| formula | space group | system | theory | remark | highest optical phonon frequency at Γ [cm⁻¹] | experiment |
|---|---|---|---|---|---|---|
| AgNiCu2Al4 | Pmmm, #47 | - | PET-OMat-S (machine-learned potential) | without LO-TO splitting | 347 | - |
| rock salt LaSb | Fm-3m, #225 | under biaxial strain of +1% in the (001) plane | PET-OMat-S (machine-learned potential) | without LO-TO splitting | 112 | - |
| ordered Si0.5Sn0.5 | Pmma, #51 | - | DFT (r2SCAN) | without LO-TO splitting | 405 | - |
| SnSeTe | - | 2D slab | SevenNet-l3i5 (machine-learned potential) | without LO-TO splitting | 188 | - |
| SrZrRu6Si4 | P6/mmm | - | SevenNet-0 (machine-learned potential) | without LO-TO splitting | 461 | - |
| InAl2Sb2As | P3m1, #156 | - | SevenNet-l3i5 (machine-learned potential) | without LO-TO splitting | 330 | - |
| PbSe | - | 2D slab, isotropic in-plane strain of +4.8% | optB88-vdW | without LO-TO splitting | 177 | - |
| ordered Ca0.5Sr0.5TaO3 | P4/mmm, #123 | - | DFT-PBEsol | without LO-TO splitting | 713 | - |
| AlSb | - | - | DFT-PBEsol | without LO-TO splitting | 318 | highest zone-centre phonon 319 cm⁻¹ (infrared reststrahlen reflectivity) |
| ordered Ba0.5Sr0.5HfO3 | Fm-3m, #225 | - | MACE-MPA-0 (machine-learned potential) | without LO-TO splitting | 794 | - |
| SiO2 | P6222 | - | rigid-ion Morse (force field) | without LO-TO splitting | 1077 | SiO2 (P42/mnm): highest zone-centre phonon 966.2 cm⁻¹ (Raman) |
| trigonal Te | - | under biaxial strain of -1.5% in the (10-10) plane | PBE+D3(BJ) | without LO-TO splitting | 130 | unstrained Te (crystalline tellurium, P3121): highest zone-centre phonon 142 cm⁻¹ (Raman scattering) |
| BiSbSeTe2 | - | 2D slab | PET-OMAD-S (machine-learned potential) | without LO-TO splitting | 183 | - |
| ScGe2NbO6 | Amm2, #38 | - | DFT-PBE | without LO-TO splitting | 735 | - |
| ordered AlP0.5As0.5 | Cm, #8 | - | DFT-PBE | without LO-TO splitting | 416 | - |
| ordered Ga0.5In0.5BN2 | Cm, #8 | - | DFT-PBEsol | without LO-TO splitting | 965 | - |
| cubic Li3Bi | Fm-3m | - | DFT-PBE | without LO-TO splitting | 309 | - |
| ordered In0.5Ga0.5S | - | 2D slab | DFT (r2SCAN) | without LO-TO splitting | 335 | - |
| rutile TiO2 | - | under biaxial strain of +1.5% in the (100) plane | DFT (r2SCAN) | without LO-TO splitting | 799 | unstrained TiO2 (rutile, P42/mnm): highest zone-centre phonon 826 cm⁻¹ (single crystal, B2g mode) |
| ordered Sr0.5Ca0.5Mg2Sb2 | P2/m, #10 | - | PET-OMat-S (machine-learned potential) | without LO-TO splitting | 255 | - |
| Fe2PtCo | Pmm2 | - | EAM (force field) | without LO-TO splitting | 270 | - |
| W3SnC | Pm-3m | - | SevenNet-l3i5 (machine-learned potential) | without LO-TO splitting | 439 | - |
| Cu2Zn3O5 | Imm2, #44 | - | SevenNet-l3i5 (machine-learned potential) | without LO-TO splitting | 497 | - |
| La2Ag3Pd3Al4 | Amm2, #38 | - | MACE-MPA-0 (machine-learned potential) | without LO-TO splitting | 323 | - |